Within DFT-PBEsol, B<sub>2</sub>NP (P3m1, no. 156) is found to have a volume of 8.7 Å³/atom.
PbSnO<sub>2</sub>S (Amm2, no. 38) was studied in DFT-PBE, where its volume equals 17.6 Å³/atom.
Pd<sub>5</sub>NiGe<sub>3</sub> (Amm2, no. 38) (-1.6% biaxial strain in the (001) plane) was studied in SevenNet-l3i5 (machine-learned potential), where its volume equals 14.8 Å³/atom.
BC8 Sn was studied in TPSS, where its volume equals 32.4 Å³/atom. Experimentally, Sn (I41/amd) has a volume of 27.06 Å³/atom (298 K, diffraction).
Within SevenNet-l3i5 (machine-learned potential), Al<sub>2</sub>PAs (R3m, no. 160) (-2% biaxial strain in the (0001) plane) is found to have a volume of 21.4 Å³/atom.
Within GFN1-xTB (tight binding), TaSi<sub>3</sub>C<sub>4</sub> (P3m1, no. 156) is found to have a volume of 11.9 Å³/atom.
HfZrO<sub>4</sub> (P2<sub>1</sub>, no. 4) (+2.4% biaxial strain in the (001) plane) was studied in DFT-PBEsol, where its volume equals 11.5 Å³/atom.
In<sub>4</sub>GaSb<sub>5</sub> (Cm, no. 8) (+2.4% biaxial strain in the (001) plane) was studied in DFT-PBE, where its volume equals 36.1 Å³/atom.
Ta<sub>2</sub>SiGe<sub>3</sub> (Amm2, no. 38) was studied in PET-OMat-S (machine-learned potential), where its volume equals 16.1 Å³/atom.
TaNb<sub>3</sub>TiN<sub>5</sub> (R3m, no. 160) (at 4 GPa) was studied in MACE-MPA-0 (machine-learned potential), where its volume equals 10.6 Å³/atom.
Within DFT-PBEsol, KNaO (F-43m, no. 216) (at 20 GPa) is found to have a volume of 13.5 Å³/atom.
TiSi (Cmmm, no. 65) (+2% biaxial strain in the (100) plane) was studied in DFT-r2SCAN, where its volume equals 14.7 Å³/atom.